sodium digermanate (space group No. 12); HSE06; calculated smallest direct gap 3.947 eV
Al₃AsPSb (space group No. 8); HSE06; calculated smallest direct gap 1.493 eV
Mg3ZnSe3Te (space group Pm), on the lattice of Cd3ZnSe3Te; HISS; calculated smallest direct gap 2.998 eV
Cd₃SSeTe (space group No. 8); HSE06; calculated smallest direct gap 1.347 eV
BeZnSeTe (space group Pmm2), +2.4% uniaxial strain along [001]; HSE06; calculated smallest direct gap 2.296 eV
magnesium tin nitride (space group No. 8); r2SCAN0; calculated smallest direct gap 2.608 eV; vs measured: MgSnN2 (alloy, Fm-3m): band gap 2.3 eV
Br₂GaI (space group No. 194), -1.5% biaxial strain in the (11-20) plane, other dimensions held; WC; calculated smallest direct gap 1.024 eV
InLiP (space group No. 164); B1WC; calculated smallest direct gap 1.474 eV